Computed values

Experimentally, AgI (P6mm) has a volume of 34.45 Å³/atom (diffraction). When silver monoiodide (#62) is calculated with r²SCAN, the cell volume per atom is 34.1 Å³/atom. When Co6NiRh (P-6m2) is calculated with r²SCAN, the cell volume per atom is 11.2 Å³/atom. When the holmium platinum silicide Ho3Pt2Si3 (#63) is calculated with GGA-PBE, the cell volume per atom is 19.4 Å³/atom. When Ba4CoNbO8 (Cmmm) is calculated with r2SCAN+U, the cell volume per atom is 15.8 Å³/atom. We ran r²SCAN on Ba1 Ge2 Ni2 O8 (#2) and found that its cell volume per atom is 13.0 Å³/atom. When SrBr2·H2O (#62) is calculated with r2SCAN+rVV10, the cell volume per atom is 18.5 Å³/atom. When CdC2O5 (C2) is calculated with r²SCAN, the cell volume per atom is 11.5 Å³/atom. When the strontium palladium fluoride SrPdF4 (#140) is calculated with r2SCAN+rVV10, the cell volume per atom is 14.9 Å³/atom. We ran r²SCAN on Ag2 Fe1 K1 O8 V2 (#147) and found that its cell volume per atom is 13.4 Å³/atom. We ran GGA-PBE on B3 Be3 Cu4 S10 (#5) and found that its cell volume per atom is 14.7 Å³/atom. When the scandium cobalt silicide ScCoSi2 (#166) is calculated with r²SCAN, the cell volume per atom is 14.5 Å³/atom. When URuGe (P-62m) is calculated with r²SCAN, the cell volume per atom is 18.4 Å³/atom. When intermetallic HfAuAl (#160) is calculated with r²SCAN, the cell volume per atom is 19.2 Å³/atom. When intermetallic LuNiGa (#189) is calculated with r²SCAN, the cell volume per atom is 16.7 Å³/atom. We ran GGA-PBE on CaMn2As2 (P-3m1) and found that its cell volume per atom is 20.8 Å³/atom. We ran r2SCAN+rVV10 on F4 O1 Rb1 Ta1 (#12) and found that its cell volume per atom is 15.3 Å³/atom. When V2ZnC (P63/mmc) is calculated with r²SCAN, the cell volume per atom is 11.8 Å³/atom. As measured, Li2CaGeO4 (I-42m) has a volume of 10.89 Å³/atom (diffraction). We ran r²SCAN on lithium calcium germanate (#7) and found that its cell volume per atom is 12.2 Å³/atom. We ran r²SCAN on Ca3Ru2Tc2O12 (P1) and found that its cell volume per atom is 11.7 Å³/atom. We ran r²SCAN on the cadmium scandium hafnium oxide CdSc2HfO6 (#146) and found that its cell volume per atom is 12.3 Å³/atom. When B1 O4 V1 (#141) is calculated with r²SCAN, the cell volume per atom is 7.9 Å³/atom. We ran r2SCAN+U on FeTiI4 (P-3m1) and found that its cell volume per atom is 35.5 Å³/atom. We ran r²SCAN on intermetallic Sr5CaPb3 (#129) and found that its cell volume per atom is 42.4 Å³/atom. We ran r²SCAN on the rhodium phosphide Rh8P3 (#221) and found that its cell volume per atom is 14.6 Å³/atom.